Calculated properties

According to r2SCAN+rVV10, Y₃PS₃ [R3c] has a density of 4.50 g/cm³, an energy above the convex hull of competing phases of 45 meV/atom and a cohesive energy of the solid of 5.91 eV atom⁻¹.
At the the learned potential PET-OMATPES, at its own relaxed structure and not DFT's level, CoS4 [P2/c] shows a volume V from ML-potential-only geometry optimization of 18.50 Å³/atom, a formation energy ΔEf predicted by a machine-learned interatomic potential (MLIP) for its own relaxed structure of -0.181 eV atom⁻¹ and a MLIP E_hull (MLIP-relaxed structure) of 92 meV/atom.
At the DD-r2SCANH with spin-orbit coupling level, RbSbF₆ [Fm3̄m] shows a computed bandgap energy of 13.73 eV.
According to G0W0 with the Bethe-Salpeter equation (from r2SCAN), RbCsS [F4̄3m] has a G0W0-BSE energy of the first direct exciton of 3.46 eV and a computed excitonic binding energy entering the optical bandgap of 0.64 eV.
At the PBEsol+DMFT at 600 K with a fixed double counting level, filled Re3B-type V₃PN shows a minimum of the magnetic-ion character at the VBM and at the CBM (DMFT, 0 if gapless or if the gap is set by a wide band) of 0.0 %.
At the r2SCAN+rVV10 level, W₂NCl₈ [P1̄] (remark: the magnetic order is undecided) shows a magnetic moment of 0.09 μB per atom.
According to PBE, TiNaCsO₃ [Cmcm] has a magnetic moment of 0.00 μB per atom.
According to G₀W₀@r2SCAN, CsBrF₆ [R3̄] has a lowest direct QP gap from one-shot GW starting from r2SCAN of 7.42 eV and a lowest direct bandgap relative to the fundamental bandgap (one-shot GW from r2SCAN) of 0.00 eV.
According to PBE, Tl4Te3S8 [R32] has a heat of formation of -0.11 eV atom⁻¹.
At the r2SCAN level, ScLiSi [F4̄3m] shows a heat of formation of -0.44 eV atom⁻¹.
At the r2SCAN+rVV10 level, FeSr₂O₃Br [P4/nmm] shows a density of 5.12 g/cm³, an energy above the convex hull of competing phases of -20 meV/atom and a cohesive energy of the solid of 5.27 eV atom⁻¹.
At the r2SCAN level, Mo₂LuLiO₈ [P2] shows a heat of formation of -2.56 eV atom⁻¹.
At the r2SCAN level, PtCuO₂ [I4₁22] shows a current spin polarization along the optimal direction of 0.0 %, a largest altermagnetic band splitting of 0.00 eV, an average AM spin splitting of 0.000 eV and an energy gain of the most stable altermagnetic configuration over the lowest non-altermagnetic one of -6.5 meV per magnetic atom.
According to r2SCAN, In₇Ni₁₄Co [Cm] has a heat of formation of -0.07 eV atom⁻¹.
At the r2SCAN+U level, LiCrTiO4 [Pmc21] shows a heat of formation of -2.78 eV atom⁻¹.
At the PBE level, GaPO₄ [P1̄] shows a volume per atom of 13.0 Å³/atom. In experiments on GaPO4 (P3121), the volume is 12.60 Å³/atom (173 K, diffraction).
At the r2SCAN level, SrOs2O7 [Cmcm] shows a volume per atom of 12.3 Å³/atom.
According to HSE06, Au₂BaSiS₄ [I222] has a computed bandgap energy of 1.90 eV.
According to PBEsol, Co2Ni2Zn [I4/mmm] has a magnetic moment of 0.00 μB per atom.
At the RPBE against the same mixture level, CuLuSe₂ [P2₁/c] (compare: mixture) shows a RPBE energy relative to the mixture of competing phases of 78 meV/atom.
At the r2SCAN+U level, Hg₂GeO₄ [I4₁/a] shows a volume per atom of 18.4 Å³/atom. In experiments on Hg2GeO4 (Fddd), the volume is 14.35 Å³/atom (diffraction).
At the PBE level, BeMgSi₃C₄ [P3m1] shows a heat of formation of -0.07 eV atom⁻¹.
According to r2SCAN, ZnRhLiSb [F4̄3m] has a shear modulus of 26 GPa and a modulus of elasticity in tension of 73 GPa.
At the r2SCAN+U level, FeHg₂Ca₂O₅ [R3̄m] shows a computed minimum direct band gap of 1.45 eV.
According to PBE, YSbF₈ [P4₂/mmc] has a volume per atom of 20.8 Å³/atom.
At the r2SCAN+rVV10 level, BaAg₂GeTe₄ [I222] shows a magnetic moment of 0.00 μB per atom.
According to PBE, Ga₁₁Hf₃ [P4/mmm] has a density of 8.69 g/cm³, a cohesive energy of the solid of 3.74 eV atom⁻¹ and a Fermi-level density of states of 0.36 per eV per atom.
According to r2SCAN+rVV10, I₃Br₂Cl [Cmcm] has a shear modulus of 7 GPa and a modulus of elasticity in tension of 18 GPa.
At the constrained RPA (on r2SCAN's bands without spin) level, MnCsI₃ [P6₃/mmc] (bands: r2scan) shows a cRPA Hubbard U for the frontier d bands of 3.7 eV, a cRPA Hund's coupling J for the frontier d bands of 0.46 eV, a U/W (cRPA, frontier d bands) of 1.54 and a ratio of the intersite electron-transfer energy cost to the hopping-induced orbital broadening of 5.17.
At the r2SCAN level, LaMg2Ni9 [R-3m] shows a shear modulus of 65 GPa and a modulus of elasticity in tension of 168 GPa.
At the r2SCAN+rVV10 level, Sn₂RbCl₅ [I4/mcm] shows an electron effective mass in the lightest direction of 0.38 mₑ, an electron density-of-states effective mass of 1.36 mₑ, an energy separation to the next conduction band at the CBM of 0.30 eV, a minimum energy separation to the next conduction band for states near the CBM of 0.28 eV, an effective hole mass mh* along the direction of smallest mass of 1.71 mₑ and a largest principal effective mass of holes of 2.22 mₑ.
At the r2SCAN+rVV10 level, TlCdSb [Pnma] shows a heat of formation of -0.11 eV atom⁻¹.